{"formula": "intermetallic Sr2BaCd", "sg": "No. 99", "xc": "PBEsol", "atomic volume [Å³ per atom]": 43.7}
{"formula": "WC-type NbN", "sg": "No. 187", "case": "-2% uniaxial strain parallel to [11-20]", "lab value": "unstrained NbN (P-6m2): volume = 10.44 Å³/atom (diffraction)", "xc": "AM05", "atomic volume [Å³ per atom]": 10.6}
{"formula": "LuPtP (lutetium platinum phosphide)", "sg": "No. 187", "xc": "PBEsol", "atomic volume [Å³ per atom]": 17.8}
{"formula": "chalcopyrite AgAlTe2", "lab value": "volume = 29.31 Å³/atom (diffraction)", "xc": "r2SCAN", "atomic volume [Å³ per atom]": 30.7}
{"formula": "Rb2TaSBr5", "sg": "No. 107", "xc": "PET-OMat-S+D3(BJ) (machine-learned potential)", "atomic volume [Å³ per atom]": 31.8}
{"formula": "Na2RhO2F", "sg": "No. 164", "xc": "SevenNet-0 (machine-learned potential)", "atomic volume [Å³ per atom]": 11.7}
{"formula": "PbSi7C2Ge6", "sg": "No. 44", "xc": "PBEsol", "atomic volume [Å³ per atom]": 18.5}
{"formula": "CsRb2KH4 (cesium rubidium potassium hydride)", "sg": "No. 65", "xc": "BEEF-vdW", "atomic volume [Å³ per atom]": 28.8}
{"formula": "TaIrGe", "sg": "F-43m", "case": "+2% biaxial strain in the (110) plane", "xc": "r2SCAN", "atomic volume [Å³ per atom]": 18.2}
{"formula": "intermetallic NbVNi4", "sg": "No. 65", "xc": "r2SCAN", "atomic volume [Å³ per atom]": 12.2}
{"formula": "DyVO4", "sg": "I41/amd", "lab value": "volume = 13.42 Å³/atom (diffraction)", "xc": "MACE-MPA-0 (machine-learned potential)", "atomic volume [Å³ per atom]": 13.9}
{"formula": "NaSrInF6 (sodium strontium indium fluoride)", "sg": "No. 149", "xc": "rMS-RPBEl", "atomic volume [Å³ per atom]": 17.2}
{"formula": "ordered InI0.5Br0.5", "sg": "No. 2", "xc": "rVV10", "atomic volume [Å³ per atom]": 40.7}
{"formula": "MgLa2Y", "sg": "P4/mmm", "xc": "PBEsol", "atomic volume [Å³ per atom]": 31.3}
{"formula": "RbIO3", "sg": "R3m", "lab value": "RbIO3 (Pm-3m): volume = 18.47 Å³/atom (diffraction)", "xc": "r2SCAN", "atomic volume [Å³ per atom]": 18.6}
{"formula": "HfRuI6 (hafnium ruthenium iodide)", "sg": "No. 162", "case": "(0001) biaxial strain, ε = -1.5%", "xc": "rVV10", "atomic volume [Å³ per atom]": 34.9}